Within HSE06@PBE, α-germanium selenide [Pnma] is found to have a calculated bandgap of 1.11 eV. Measurements on it find a band gap of 1.14 eV (orthorhombic, single crystal). Within r2SCAN meta-GGA, α-quartz silica (+2.4% (0001) biaxial strain) is found to have a calculated direct band gap of 6.748 eV. In the lab, unstrained SiO2 (P42/mnm) shows an optical gap of 8.75 eV (single crystal, 290 K, optical absorption threshold). Within PET-OMAD-S (machine-learned potential), ordered Ta0.5Nb0.5C [P-6] is found to have a volume of 12.0 Å³/atom. Within r2SCAN meta-GGA, NiMnRb3O4 [Cmcm] is found to have a net magnetic moment μ of 0.45 μ_B/atom. NbAl [R-3m] was studied in DFT (PBE), where its mass density equals 5.728 g/cm^3, its nearest-neighbor distance averaged over all atoms equals 2.892 Å, its a-axis lattice constant equals 2.923 Å, its unit-cell parameter c equals 14.09 Å and its Nb-site bond length averaged over the 12 nearest neighbours equals 2.908 Å. inverse Heusler NiFe2Si was studied in revTPSS, where its net magnetic moment μ equals 1.22 μ_B/atom. Experiment gives it a saturation moment per atom of 1.025 μB (inverse Heusler, Hg2CuTi type, SQUID magnetometry). BN (boron nitride) [P-6m2] (-0.8% (0001) biaxial strain) was studied in r2SCAN+rVV10, where its volume equals 8.6 Å³/atom. Experimentally, unstrained BN (F-43m) has a volume of 5.91 Å³/atom (diffraction). Within PET-OMat-S (machine-learned potential), Li2TiWO6 [R3] is found to have a volume of 11.0 Å³/atom.